{"compound": "Ti4Nb2C3N3", "space_group": "Pm", "system": "+0.8% biaxial strain in the (001) plane", "method": "DFT-r2SCAN", "longest center-to-vertex distance in the C coordination polyhedron [Å]": 2.193, "ε_zz (z normal to the (001) plane) [%]": -0.536}
{"compound": "hexagonal MoTaNb2P4", "space_group": "P-6m2, hexagonal", "method": "DFT-PBE", "volume [Å^3/atom]": 15.6}
{"compound": "orthorhombic V3CP", "space_group": "Cmcm, orthorhombic", "method": "DFT-PBE", "enthalpy of formation [eV per atom]": -0.71}
{"compound": "Hf3Ru3As2P", "space_group": "P-6", "system": "+1.5% biaxial strain in the (11-20) plane", "method": "DFT-PBE", "D(E) averaged from about 0.2 eV below to about 0.2 eV above E_F [states/eV per atom]": 0.543}
{"compound": "zirconium disulfide", "system": "ultrathin sheet", "method": "DFT-PBE", "average in-plane Young's modulus of the sheet [N/m]": 72.54}
{"compound": "PbZnNCl", "space_group": "P3m1", "system": "+3% biaxial strain in the (0001) plane, other dimensions held", "method": "HSE06@PBE", "calculated electronic band gap [eV]": 1.98}
{"compound": "monoclinic NiCo3Si8", "space_group": "C2/m, monoclinic", "system": "+1% isotropic strain within the (001) plane", "method": "DFT-PBEsol", "D(E) averaged from about 0.4 eV below to about 0.4 eV above E_F [states/eV per atom]": 0.269, "strain-induced change in total energy [meV atom⁻¹]": 2.046, "mean biaxial stress (tension positive) [GPa]": 2.700}
{"compound": "tetragonal Sn2SrPbO6", "space_group": "P4/mmm, tetragonal", "method": "DFT-r2SCAN", "volume [Å^3/atom]": 13.5}
{"compound": "triclinic HFeO2", "space_group": "P-1, triclinic", "system": "under 2 GPa", "method": "DFT-PBEsol", "magnetization M [μB per atom]": 0.00}
{"compound": "tetragonal FeGd2BaSe5", "space_group": "I4/mcm, tetragonal", "method": "PBE+U", "enthalpy of formation [eV per atom]": -1.76}
{"compound": "monoclinic PdPt3GeSi3", "space_group": "Pm, monoclinic", "system": "under biaxial strain of -1.5% in the (100) plane, other dimensions fixed", "method": "DFT-PBE", "avg. NN distance r_NN [Å]": 2.453, "min. Ge–1NN distance [Å]": 2.505, "longest center-to-vertex distance in the Ge coordination polyhedron [Å]": 2.898}
{"compound": "spinel iron chromium sulfide", "space_group": "Fd-3m, cubic", "system": "-1.5% isotropic strain within the (001) plane", "method": "DFT-PBE", "remark": "not the ground state", "volume [Å^3/atom]": 17.5, "experiment": "unstrained FeCr2S4 (Fd-3m): volume 17.83 Å³/atom (diffraction)"}